DFT results

dicesium oxide (P4/nmm) | DFT (PBE) | mean atomic volume: 33 Å³ per atom [experiment: Cs2O (R-3m): volume = 33.10 Å³/atom (diffraction)]
manganese(IV) fluoride (Pna2_1) | r2SCAN+U | mean atomic volume: 11 Å³ per atom
IrOsTi2 (P4/mmm) | r2SCAN meta-GGA | mean atomic volume: 15 Å³ per atom
CuLiSe (P4_2/mmc) | HSE06 hybrid DFT | mean atomic volume: 17 Å³ per atom
K2Ni3Te4 (Fmmm) | DFT (PBE) | mean atomic volume: 29 Å³ per atom
FrS2Sc (I-42d) | r2SCAN meta-GGA | mean atomic volume: 35 Å³ per atom
Fe4Co2IrPt (P4/mmm) | r2SCAN meta-GGA | mean atomic volume: 13 Å³ per atom
Hf6SiAs2 (P-62m) | r2SCAN meta-GGA | mean atomic volume: 19 Å³ per atom
AlCs3NiO5 (Cmcm) | r2SCAN+U | mean atomic volume: 23 Å³ per atom
CoF6Fe (P4/mmm) | r2SCAN+U | mean atomic volume: 14 Å³ per atom
AlClGeSr (P3m1) | HSE06 hybrid DFT | mean atomic volume: 27 Å³ per atom
AgAlAs4Si2 (I-4) | r2SCAN+rVV10 | mean atomic volume: 22 Å³ per atom